Computed values

Li3As [P63/mmc], +1% uniaxial strain along [0001]; GGA-PBEsol; energy relative to the unstrained cell 0.447 meV/atom; uniaxial stress, positive in tension 0.896 GPa
cubic antiperovskite Ca3NSb, uniaxial strain ∥ [001]: +1.2%; GGA-PBEsol; volume 22.3 Å³/atom; vs experiment: unstrained Ca3NSb (Pm-3m): volume = 22.87 Å³/atom (diffraction)
rhombohedral YKS2 [R-3m, rhombohedral], (0001) biaxial strain, ε = -1.5%; GGA-PBE; computed smallest direct gap 2.847 eV
rhombohedral Al2NP [R3m, rhombohedral]; vdW-DF-C09; volume 15.3 Å³/atom